Computed values

- PtNiAl3 [P3m1]: DFT-PBEsol lowest q = 0 optical phonon frequency ν_opt (minus sign if imaginary) 149.9 cm-1
- CuInSe2 [P-4m2], +2% uniaxial strain along [001]: DFT-PBE volume per atom 26 Å3/atom [experiment: unstrained CuInSe2 (I-42d): volume 24.30 Å³/atom (293 K, diffraction)]
- Mg2CrIr5C2 [P4/mbm]: DFT-PBE a 9.513 Å, c 2.897 Å
- epsilon-FeSi, +0.8% [001] uniaxial strain: hybrid DFT (HSE06) (remark: doubtful: the step to a band edge, which was taken from another method's bands, may not hold here) theoretical energy gap 1.4 eV [experiment: unstrained FeSi (P213): band gap 0.04 eV (approximate value, correlation-induced gap)]
- ordered NiGe0.25Si0.75 [R3], under biaxial strain of -1% in the (0001) plane: SevenNet-l3i5 (machine-learned potential) volume per atom 12 Å3/atom
- antifluorite Mg2Ge [Fm-3m]: AM05 G_VRH 43.42 GPa, E_Hill 102.1 GPa, elastic constant C11 111.1 GPa, elastic constant C12 23.01 GPa, elastic constant C44 43.03 GPa, ν_VRH 0.175 [experiment: shear modulus 46.8 GPa (Voigt average from measured stiffnesses), C11 117.9 GPa, C12 23 GPa (single crystal, 298 K, adiabatic), C44 47 GPa (single crystal, 298 K, adiabatic)]
- Au3Ag2Sn [C2/m], -1.5% biaxial (001) strain at constant perpendicular cell length: DFT-PBEsol density of states within about 0.2 eV of the Fermi energy 0.218 states/eV per atom, E_strain 8.211 meV per atom, average in-plane stress (tensile positive) -5.155 GPa
- SrTiO3 [P4mm]: CHGNet 0.3.0 (machine-learned potential) volume per atom 12 Å3/atom [experiment: SrTiO3 (Pm-3m): volume 11.85 Å³/atom (diffraction)]
- Sr2HfRuO6 [C2/m]: vdW-DF-cx (remark: doubtful: it includes the strain energy of another functional's geometry) formation enthalpy -2.8 eV/atom
- LiScZn4Ge4 [P4mm]: DFT-PBE (remark: doubtful: it includes the strain energy of another functional's geometry) formation enthalpy -0.1 eV/atom
- GaAl5As6 [P3m1]: DFT-PBEsol hole effective mass (harmonic mean over directions) 0.200 m_0
- BaHg3 [Pm-3m]: PBEsol+D3(BJ) (remark: doubtful) avg. Fermi velocity v_F 4.168 10⁵ m/s